Simulation summary

When Zr3Ga2 in P4/mbm (under +4.5% shear between [100] and [001]) is calculated with PBEsol, the theoretical bandgap energy is 0.00 eV.

When GaAl2PAs2 in P3m1 (uniaxial strain ε = -0.75% along [0001]) is calculated with r2SCAN, the CBM effective mass is 0.34 m₀.

When La2YTiO6 in P3m1 is calculated with PBE, the V/N is 14.1 Å^3/atom.

We ran SevenNet-l3i5 (machine-learned potential) on Hf2TaGeO8 in Pmm2 and found that its ΔEf is -2.72 eV atom⁻¹.

We ran PET-MAD-S 1.6 (machine-learned potential) on Ta8C5 in R-3m and found that its elastic modulus C44 is 118.2 GPa, its νH is 0.275, its speed of sound (longitudinal, polycrystalline) is 5.293 km s⁻¹, its transverse sound velocity vt of the polycrystalline aggregate is 2.950 km s⁻¹ and its elastic Debye temperature θD is 414.8 K.

When a sheet of C is calculated with HSE03 (remark: doubtful), the WF is 4.27 eV.

We ran MACE-MPA-0 (machine-learned potential) on molybdenum monophosphide in I4_1md (using the TaP cell parameters) (remark: without LO-TO splitting) and found that its highest-frequency Γ mode without LO–TO splitting is 281 cm^-1. Experimentally, unstrained MoP (P-6m2) has a highest zone-centre phonon of 409 cm⁻¹ (single crystal, Raman at room temperature).

When Pd2Ni2SiGe3 in Pm (-3% (001) biaxial strain) is calculated with PBE, the theoretical bandgap energy is 0.00 eV.

We ran r2SCAN on MgCo3Al8O16 in P-4m2 and found that its total magnetic moment per atom is 0.11 μB/atom.

We ran r2SCAN+rVV10 on 1T-NbSe2 in P-3m1 and found that its frequency of the lowest Γ-point optical mode (negative values denote imaginary frequencies) is 151.6 cm^-1.

When Ni6MoSi6 in P6/mmm ((0001)-plane biaxial strain: +2.4%, cell clamped out of plane) is calculated with PBE (remark: doubtful), the near-Fermi-level density of states (DOS, window half-width ≈ 0.4 eV) is 0.444 states/eV per atom.

When 1T-platinum(IV) sulfide (-3.6% (0001) biaxial strain) is calculated with LDA (remark: doubtful: it relaxed to a cell whose proportions differ from the given one's by over 8%), the strain energy Es is 37.05 meV/atom and the mean in-plane normal stress in the tension-positive convention is -9.415 GPa.

We ran SCAN on wurtzite boron monophosphide in P6_3mc (+0.5% (0001) biaxial strain) and found that its theoretical bandgap energy is 1.29 eV. Measurements on unstrained BP (adamantine, F-43m) find a band gap of 2.0 eV (300 K).

When Cd4SeTe3 in Cm (-2.4% (100) biaxial strain) is calculated with PBE, the CBM effective mass is 0.06 m₀.

When KTlBr2 in P-3m1 is calculated with PBE, the ΔEf is -1.37 eV atom⁻¹.

When V2Ni12P7 in P-6 is calculated with PBE, the V/N is 11.3 Å^3/atom.